formula & symmetry & system & method & atomic volume [Å^3/atom] & measured \\
\hline
gold bismuth hydride AuBiH$_4$ & Cmmm & - & DFT (LDA) & 12.4 & - \\
tungsten molybdenum sulfide WMo$_4$S$_{10}$ & Cm & under biaxial strain of +3% in the (100) plane & PBE+D3(BJ) & 18.1 & - \\
1T-HfSe2 & P-3m1 & +0.8% uniaxial strain along [11-20] & DFT (LDA) & 23.4 & - \\
Rb4STe & R-3m & - & DFT-PBE & 46.4 & - \\
magnesium cadmium oxide Mg$_2$CdO$_3$ & Immm & under biaxial strain of +3% in the (001) plane & DFT-PBEsol & 11.2 & - \\
sodium tungsten oxide Na$_2$WO$_4$ & Fd$\bar{3}$m & - & MACE-MPA-0 (machine-learned potential) & 14.3 & volume = 13.59 Å³/atom (298 K, diffraction) \\
intermetallic AgCuAl$_2$ & P$\bar{6}$m2 & under biaxial strain of -1.5% in the (0001) plane & DFT-PBEsol & 14.4 & - \\
scandium indium nitride Sc$_2$InN$_3$ & Immm & under an applied pressure of 4 GPa & DFT-PBE & 11.8 & - \\
zirconium titanium tantalum silicide ZrTiTa$_2$Si$_4$ & Pmm2 & - & DFT-PBE & 16.2 & - \\
tantalum niobium nitride Ta$_2$NbN$_3$ & P$\bar{6}$ & - & PET-MAD-S 1.6 (machine-learned potential) & 11.5 & - \\
gamma-CuI & F-43m & -1.5% biaxial strain in the (111) plane & DFT-PBEsol & 25.8 & unstrained CuI (F-43m): volume = 29.08 Å³/atom (diffraction) \\
intermetallic Au$_3$CuSn$_4$ & C2/m & - & DFT (LDA) & 20.9 & - \\
indium gallium arsenide InGaAs$_2$ & P3m1 & - & GFN1-xTB (tight binding) & 25.2 & - \\
β-ZrMo$_2$O$_8$ & - & uniaxial strain ε = -1% along [100] & SevenNet-0 (machine-learned potential) & 13.7 & unstrained ZrMo2O8 (C2/c): volume = 13.00 Å³/atom (diffraction) \\
C5 Ge1 Si4 Sn2 & Cm & - & PET-OMAD-S (machine-learned potential) & 13.6 & - \\
Sr3AlNbO7 & I4mm & - & DFT-PBEsol & 13.0 & - \\
copper chromium oxide CuCrO$_2$ & C2/m & - & DFT-PBEsol & 10.5 & CuCrO2 (R-3m): volume = 10.91 Å³/atom (diffraction) \\
BiGaSe2Te & R3m & - & PBE+D3(BJ) & 26.6 & - \\
RbLiTa2O6 & P4/mmm & - & SevenNet-l3i5 (machine-learned potential) & 13.0 & - \\
WMoS2Se2 & P3m1 & - & PBE+D3(BJ) & 18.5 & - \\
intermetallic TiCoAl$_2$ & Pmn2$_1$ & - & DFT-PBEsol & 13.6 & - \\
Ga3 In1 S1 Se3 & P3m1 & under an applied pressure of 1.5 GPa & r²SCAN+D3(BJ) & 23.8 & - \\
intermetallic ZrTiFeCo$_3$ & P$\bar{3}$m1 & - & DFT-PBE & 13.2 & - \\
indium gallium aluminum phosphide InGaAlP$_3$ & Cm & Cm ordering, 71% unlike pairs & PET-OMAD-S+D3(BJ) (machine-learned potential) & 21.3 & - \\
intermetallic BaHgPb & C2/m & under biaxial strain of +3% in the (001) plane & DFT-PBEsol & 33.3 & - \\
intermetallic Li$_2$RhAl & F$\bar{4}$3m & - & rev-vdW-DF2 & 13.5 & volume = 13.57 Å³/atom (diffraction) \\
HfTi3O8 & Immm & +2.4% biaxial strain in the (001) plane & PET-MAD-S 1.6 (machine-learned potential) & 11.4 & - \\
O3 Si1 Zn1 & Ibam & - & PET-OMat-S (machine-learned potential) & 14.4 & O3 Si1 Zn1 (C2/c): volume = 11.05 Å³/atom (diffraction) \\
HfTiO4 & Cmmm & - & SevenNet-l3i5+D3(BJ) (machine-learned potential) & 11.5 & - \\
intermetallic W$_3$MoFe$_8$ & P3m1 & under biaxial strain of +2% in the (10$\bar{1}$0) plane & EAM (force field) & 13.2 & - \\
zirconium carbide Zr$_3$C & P6$_3$22 & - & DFT (LDA) & 18.1 & - \\
SnBiSbSe4 & R3m & +2% uniaxial strain along [0001] & DFT-r2SCAN & 27.5 & - \\